A S-for-B substitution (S_B) in alpha-MoB2 in P6/mmm, no. 191 (1 in 16) was studied in r²SCAN, where its substitutional energy equals 2.8 eV.
A 2D slab of skippenite (Bi2Se2Te) in R-3m, no. 166 (1 layer) was studied in r2SCAN+D3(BJ), where its nearest-neighbor distance averaged over all atoms equals 2.939 Å, its thickness t measured between outermost atomic centres equals 7.282 Å and its cell parameter a equals 4.218 Å.
Within HSE06@PBE, the (11-20) surface of InAlSb2 in P3m1 (6.7 Å film) is found to have an IP of 5.2 eV.
KNaNiF6 in F-43m, no. 216 was studied in r²SCAN, where its calculated density equals 3.316 g/cm^3, its nearest-neighbor distance averaged over all atoms equals 1.997 Å, its cell parameter a equals 7.777 Å, its average distance from K to its 12 nearest neighbors equals 2.754 Å and its average distance from Na to its 12 nearest neighbors equals 2.754 Å.
Within MACE-MPA-0 (machine-learned potential), LiTlGe in P6_3mc, no. 186 is found to have an E_form of 0.0 eV atom⁻¹.
Within PBE+D3(BJ), CuSe in P4/nmm, no. 129 is found to have a V/N of 18 A^3/atom. Experimentally, CuSe (P63/mmc) has a volume of 19.31 Å³/atom (diffraction).
ordered GaAs0.4Sb0.6 (11-20) in R3m, no. 160 (8.5 Å film) was studied in GGA-PBE, where its surface formation energy equals 0.4 J m-2.
The (10-11) surface of hexagonal La2O3 in P-3m1 (8.9 Å film) was studied in SevenNet-0 (machine-learned potential), where its surface formation energy equals 0.8 J m-2.
ordered Mg0.5Cd0.5Se (11-20) in R3m, no. 160 (8.6 Å film) was studied in GGA-PBEsol, where its electron affinity equals 4.1 eV.
Ta5MoC6 in C2/m was studied in r²SCAN, where its average DOS within approximately ±0.4 eV of the Fermi level equals 0.329 states/eV per atom.
WP2 (010) in Cmc2_1, no. 36 (5.5 Å film) was studied in revPBE, where its average DOS within approximately ±0.2 eV of the Fermi level equals 0.753 states/eV per atom.
Within PBE+D3(BJ), a sheet of HfTi3N4Cl4 in Cmm2 (1 layer) is found to have an E_form of -1.7 eV atom⁻¹.
A B-for-C substitution (B_C) (next to 2 Mo, 1 Nb and 3 Zr) in Zr2NbMoC4 in P-1, no. 2 (1 in 16) was studied in GGA-PBE, where its average DOS within approximately ±0.4 eV of the Fermi level equals 0.359 states/eV per atom.
Within GGA-PBEsol, a (100) film of MoO2 (about 9 Å thick) is found to have an electron work function of 4.6 eV.
Within MACE-MPA-0 (machine-learned potential), In3P2As (100) in I-4m2, no. 119 (6.4 Å film) is found to have a surface formation energy of 0.5 J m-2.
Mg2Sn2As3 in R3m, no. 160 was studied in GGA-PBE, where its cell parameter a equals 4.056 Å and its cell length c equals 35.36 Å.